First-principles data

compound & symmetry & case & method & remark & result & experiment \\
\hline
TaCo3 & R-3m & -1.2% biaxial strain in the (0001) plane & PBEsol & - & a 5.028 angstrom; c-axis lattice parameter 18.64 angstrom; mass density 13.10 g/cc; average distance from each atom to its closest neighbor 2.442 angstrom; smallest first-neighbour distance of tantalum 2.514 angstrom; maximum first-shell bond length around tantalum 2.583 angstrom & unstrained TaCo3 (α, Cu3Au type, Pm-3m): density 12.25 g/cm³ (X-ray density, metastable phase, X-ray diffraction); unstrained TaCo3 (R-3m): a = 5.186, c = 18.87 Å (diffraction) \\
AgHgAsTe$_3$ & Cc & - & r2SCAN+D3(BJ) & - & calculated lowest direct bandgap 1.061 eV & - \\
CoRh & P3m1 & on the lattice of CoFe & r2SCAN+rVV10 & - & DOS within ~0.2 eV of E$_F$ 0.938 states/eV per atom; spin polarisation near the Fermi level -26.41 %; maximum local spin moment 1.875 μ_B & - \\
wurtzite ZnS & P63mc & +1.5% uniaxial strain along [1-100] & PBE & without LO-TO splitting & highest phonon wavenumber at q = 0 (without LO–TO splitting) 320 cm-1 & unstrained ZnS (F-43m): highest zone-centre phonon 276.9 cm⁻¹ (inelastic neutron scattering at room temperature) \\